Q: What does WC give for V<sub>2</sub>MoRu in Fm-3m (at 1.5 GPa)?
A: The near-Fermi-level density of states (DOS, window half-width ≈ 0.2 eV) is 0.538 states/eV per atom.

Task: estimate the rVV10 result for PbSi<sub>2</sub>CGe<sub>2</sub> in P3m1 (+0.8% biaxial strain in the (0001) plane).
Answer: volume per atom 19.9 Å3/atom

Q: What does r2SCAN+rVV10 give for InGaPAs in Pmm2 (remark: doubtful: it includes the strain energy of another functional's geometry)?
A: The heat of formation is -0.37 eV/atom.

Q: What does r2SCAN+rVV10 give for Sb in Pm-3m (remark: doubtful)?
A: The near-Fermi-level density of states (DOS, window half-width ≈ 0.2 eV) is 0.469 states/eV per atom.

Task: estimate the GGA-PBE result for wolframite-type FeWO<sub>4</sub> (+0.8% uniaxial strain along [001]).
Answer: volume per atom 11.3 Å3/atom
When unstrained FeWO4 (P2/c) is measured, the volume is 11.26 Å³/atom (diffraction).

Q: What does LDA give for V<sub>2</sub>Pt<sub>3</sub>SSe<sub>9</sub> in P3m1?
A: The near-Fermi-level density of states (DOS, window half-width ≈ 0.4 eV) is 0.494 states/eV per atom, the spin polarization around the Fermi energy is 62.67 % and the max. atomic spin moment m<sub>s</sub> is 1.496 Bohr magnetons.

Task: estimate the LDA result for WReS<sub>2</sub>Se<sub>2</sub> in P-6m2.
Answer: near-Fermi-level density of states (DOS, window half-width ≈ 0.2 eV) 0.518 states/eV per atom and max. atomic spin moment m<sub>s</sub> 0.000 Bohr magnetons

Task: estimate the GGA-PBE result for TiSi in Cmmm (+1.6% uniaxial strain along [001], other dimensions held).
Answer: near-Fermi-level density of states (DOS, window half-width ≈ 0.2 eV) 0.597 states/eV per atom, strain energy 2.942 meV per atom and stress along the uniaxial loading direction (positive for tension) 3.775 GPa

Q: What does SevenNet-l3i5 (machine-learned potential) give for Co<sub>3</sub>PdSi<sub>4</sub> in R3?
A: The C<sub>44</sub> is 45.42 GPa.

Q: What does SevenNet-l3i5 (machine-learned potential) give for Mg<sub>4</sub>Hf<sub>2</sub>SiGeN<sub>8</sub> in P1?
A: The bulk modulus is 141 GPa.

Q: What does GGA-PBEsol give for GaP in R-3m (-1.5% biaxial strain in the (0001) plane)?
A: The strain energy is 5.834 meV per atom and the mean in-plane normal stress in the tension-positive convention is -3.010 GPa.

Q: What does HSE06@PBE give for Zn<sub>3</sub>STe<sub>2</sub> in C222 (+1.2% biaxial strain in the (001) plane)?
A: The calculated energy gap is 1.99 eV.

Task: estimate the GGA-PBEsol result for In<sub>2</sub>GaAlAs<sub>4</sub> in Cm.
Answer: average distance from the As site to its 4 nearest neighbors 2.546 angstrom

Task: estimate the SevenNet-0 (machine-learned potential) result for K2TaSbO6 in Fm-3m (remark: without LO-TO splitting).
Answer: highest optical phonon frequency at Γ 809 1/cm

Task: estimate the PBE+D3(BJ) result for GaB<sub>5</sub>N<sub>5</sub>P in Cm.
Answer: density 2.601 g/cm³, average distance from each atom to its closest neighbor 1.523 angstrom, lattice parameter a 13.16 angstrom, lattice constant b 2.499 angstrom, lattice parameter c 9.900 angstrom and cell angle beta (conventional cell) 118.2 degrees

Q: What does GGA-PBE give for γ′-Fe<sub>3</sub>NiN?
A: The total magnetic moment per atom is 1.60 Bohr magnetons per atom.
Experimentally, Fe3NiN (Pm-3m) has a saturation moment per atom of 1.44 μB.

Task: estimate the LDA result for a sheet of GeSb<sub>2</sub>S<sub>2</sub>Te<sub>2</sub> (remark: without LO-TO splitting).
Answer: highest optical phonon frequency at Γ 251 1/cm

Q: What does PET-OMAD-S (machine-learned potential) give for NaPt<sub>4</sub>Sb<sub>2</sub> in R-3m?
A: The lowest zone-center optical phonon frequency (negative if imaginary) is 44.59 1/cm.

Task: estimate the GGA-PBE result for BaMg<sub>4</sub>Si<sub>3</sub> in P4/mmm.
Answer: near-Fermi-level density of states (DOS, window half-width ≈ 0.2 eV) 0.170 states/eV per atom

Task: estimate the GGA-PBEsol result for Ti<sub>3</sub>CrCN<sub>3</sub> in Cm (-2% uniaxial strain along [001]).
Answer: volume per atom 9.1 Å3/atom

Task: estimate the PET-OMat-S (machine-learned potential) result for In<sub>2</sub>ClBr in Amm2.
Answer: heat of formation -0.89 eV/atom

Task: estimate the GGA-PBEsol result for a sheet of HfS2 (+1.5% uniaxial strain in its plane, at right angles to a shortest lattice vector).
Answer: electron affinity (EA) 5.19 eV

Q: What does GGA-PBE give for TaRu<sub>3</sub> in Pm-3m?
A: The volume per atom is 14.8 Å3/atom.

Q: What does SCAN give for HgO in F-43m?
A: The volume per atom is 17.8 Å3/atom.
Experiment gives HgO (Imm2) a volume of 16.13 Å³/atom (diffraction).